Simulation summary

Task: estimate the r2SCAN+D3(BJ) result for substitutional Rb on the Ba site in BaSbSe2F (P2_1/c, No. 14) (site fraction 1/8).
Answer: lattice constant a 14.25 Å, b-axis lattice constant 6.291 Å, cell length c 6.202 Å, ⟨d_NN⟩ (dopant site, 4-fold coordination) 2.813 Å and volumetric strain based on volume per atom 0.494 %

Q: What does r²SCAN give for RbCuCl3 (C2/c)?
A: The lattice constant a is 12.11 Å, the b-axis lattice constant is 6.941 Å and the cell length c is 12.37 Å.

Q: What does r²SCAN give for PdCu5 (Cmmm)?
A: The lattice constant a is 3.678 Å, the b-axis lattice constant is 10.78 Å and the cell length c is 3.654 Å.

Task: estimate the r²SCAN result for ScNi2Ge2 (I4/mmm, No. 139).
Answer: lattice constant a 3.890 Å, cell length c 9.828 Å, mass density 6.868 g cm⁻³, mean nearest-neighbour (NN) spacing 2.450 Å and min. internuclear distance 2.311 Å

Q: What does r²SCAN give for Hf substituting for Zr (13-fold site) in Zr3Ni2Si4 (C2/m) (1 in 9)?
A: The lattice constant a is 9.675 Å, the b-axis lattice constant is 3.918 Å, the cell length c is 7.656 Å, the ⟨d_NN⟩ (dopant site, 13-fold coordination) is 2.854 Å and the volumetric strain based on volume per atom is -0.357 %.

Task: estimate the r²SCAN result for BaAs2O6 (C2/c, No. 15).
Answer: lattice constant a 7.357 Å, b-axis lattice constant 17.85 Å and cell length c 4.992 Å

Q: What does r²SCAN give for CsTiO6I (P312, No. 149)?
A: The lattice constant a is 5.185 Å and the cell length c is 6.770 Å.

Q: What does GGA-PBEsol give for Cr substituting for Mn in Mn2Al5 (R-3m) (1 in 8)?
A: The lattice constant a is 4.182 Å, the cell length c is 18.62 Å, the ⟨d_NN⟩ (dopant site, 11-fold coordination) is 2.617 Å and the volumetric strain based on volume per atom is 0.607 %.

Task: estimate the GGA-PBEsol result for Ba2Pd4InSn3 (C222, No. 21) (remark: doubtful: the k-mesh, or the interpolation on it, may be too coarse).
Answer: lattice constant a 6.663 Å and b-axis lattice constant 6.680 Å

Q: What does r²SCAN give for Sn5SiGe6 (P1, No. 1)?
A: The lattice constant a is 4.265 Å, the b-axis lattice constant is 7.411 Å and the cell length c is 11.32 Å.

Q: What does r²SCAN give for NbRh (P4/mmm, No. 123)?
A: The lattice constant a is 2.852 Å, the cell length c is 3.845 Å, the mass density is 10.40 g cm⁻³, the mean nearest-neighbour (NN) spacing is 2.786 Å and the min. internuclear distance is 2.786 Å.
Experiment gives it a = 2.842, c = 3.809 Å (diffraction).

Q: What does r²SCAN give for Al substituting for V in VCo3 (Pm-3m) (1 in 8)?
A: The lattice constant a is 3.478 Å, the ⟨d_NN⟩ (dopant site, 12-fold coordination) is 2.480 Å and the volumetric strain based on volume per atom is 0.166 %.

Q: What does r²SCAN give for Ga substituting for Al (13-fold site) in Mn3Al10 (P63/mmc) (1 in 20)?
A: The lattice constant a is 7.501 Å, the cell length c is 7.847 Å, the ⟨d_NN⟩ (dopant site, 13-fold coordination) is 2.836 Å and the volumetric strain based on volume per atom is 0.046 %.

Task: estimate the r²SCAN result for Zr3Ti2Ir3 (P6_3/mcm, No. 193).
Answer: lattice constant a 7.895 Å and cell length c 5.283 Å

Q: What does r²SCAN give for Ba5Sr4 (I4/mmm, No. 139)?
A: The lattice constant a is 14.77 Å, the cell length c is 5.016 Å, the mass density is 3.148 g cm⁻³, the mean nearest-neighbour (NN) spacing is 4.261 Å and the min. internuclear distance is 4.232 Å.

Task: estimate the r²SCAN result for substitutional In on the Al site (site 2 of 2) in D022 NbAl3 (I4/mmm, No. 139) (doped with 3.7% indium).
Answer: lattice constant a 3.846 Å, cell length c 8.622 Å, ⟨d_NN⟩ (dopant site, 12-fold coordination) 2.879 Å and volumetric strain based on volume per atom 1.131 %